Simulation summary

[SevenNet-0 (machine-learned potential)] WTiN2 (space group P-3m1): heat of formation = -1.00 eV atom⁻¹
[DFT-PBE] Cs3CuO (space group P63/mmc) (remark: doubtful: it includes the strain energy of another functional's geometry): heat of formation = -0.43 eV atom⁻¹
[DFT-PBEsol] CsRbCd8As6 (space group P2/m): heat of formation = -0.21 eV atom⁻¹
[revPBE] cassiterite (tin dioxide) (remark: doubtful: it includes the strain energy of another functional's geometry): heat of formation = -1.47 eV atom⁻¹; vs lab value: formation enthalpy -580.7 kJ/mol, or -2.006 eV/atom (tetragonal, 298 K)
[DFT (LDA)] Hf3ZrN4 (space group Imm2): heat of formation = -2.17 eV atom⁻¹
[DFT-PBEsol] In3GaSb4 (space group P-43m) (remark: doubtful: it includes the strain energy of another functional's geometry): heat of formation = -0.07 eV atom⁻¹
[SCAN] beta-LuAlB4 (remark: doubtful: it includes the strain energy of another functional's geometry): heat of formation = -0.52 eV atom⁻¹
[PW91] CoNiB2 (space group C2/m) (remark: doubtful: it includes the strain energy of another functional's geometry): heat of formation = -0.32 eV atom⁻¹
[PBEsol+D3(BJ)] Al2Ga4As3I3 (space group Cm) (remark: doubtful: it includes the strain energy of another functional's geometry): heat of formation = -0.20 eV atom⁻¹
[DFT-PBEsol] Sc3In2N5 (space group C2/m): heat of formation = -1.17 eV atom⁻¹
[DFT-PBE] TiRuSi (space group Pnma): heat of formation = -0.79 eV atom⁻¹
[PET-MAD-S 1.6 (machine-learned potential)] InGaS3 (space group R32): heat of formation = -0.69 eV atom⁻¹
[MACE-MPA-0+D3(BJ) (machine-learned potential)] InGa2Al3P6 (space group Cm): heat of formation = -0.44 eV atom⁻¹
[DFT-PBE] As4SeS5, two-dimensional structure: heat of formation = -0.13 eV atom⁻¹
[SevenNet-l3i5 (machine-learned potential)] γ-SnF2 (space group P41212): heat of formation = -2.32 eV atom⁻¹; vs lab value: SnF2 (C2/c): formation enthalpy -2.322 eV per atom (at 298 K, by solution calorimetry)
[WC] rhombohedral lanthanum aluminate (remark: doubtful: it includes the strain energy of another functional's geometry): heat of formation = -3.40 eV atom⁻¹; vs lab value: formation enthalpy -3588 kJ/mol for La2Al2O6 (298 K)
[DFT-PBE] MgGeAsP (space group I212121): heat of formation = -0.30 eV atom⁻¹
[DFT-PBE] CdTiPAs (space group R3m) (remark: doubtful: it includes the strain energy of another functional's geometry): heat of formation = -0.22 eV atom⁻¹
[TPSS] HfZrGe2O8 (space group I-4m2) (remark: doubtful: it includes the strain energy of another functional's geometry): heat of formation = -2.58 eV atom⁻¹
[rev-vdW-DF2] WSnSe4 (space group P-6m2): heat of formation = -0.23 eV atom⁻¹
[DFT (LDA)] TiCu (space group P4/mmm): heat of formation = -0.08 eV atom⁻¹; vs lab value: TiCu (P4/nmm): formation enthalpy -0.1153 eV/atom (calorimetry)
[DFT-PBEsol] Sr2HfRuO6 (space group I4/m): heat of formation = -2.65 eV atom⁻¹
[PET-OMAD-S (machine-learned potential)] HfTi3N4 (space group Pm-3m): heat of formation = -1.93 eV atom⁻¹
[DFT-PBEsol] Sn3Ge3Si4 (space group R3m): heat of formation = 0.10 eV atom⁻¹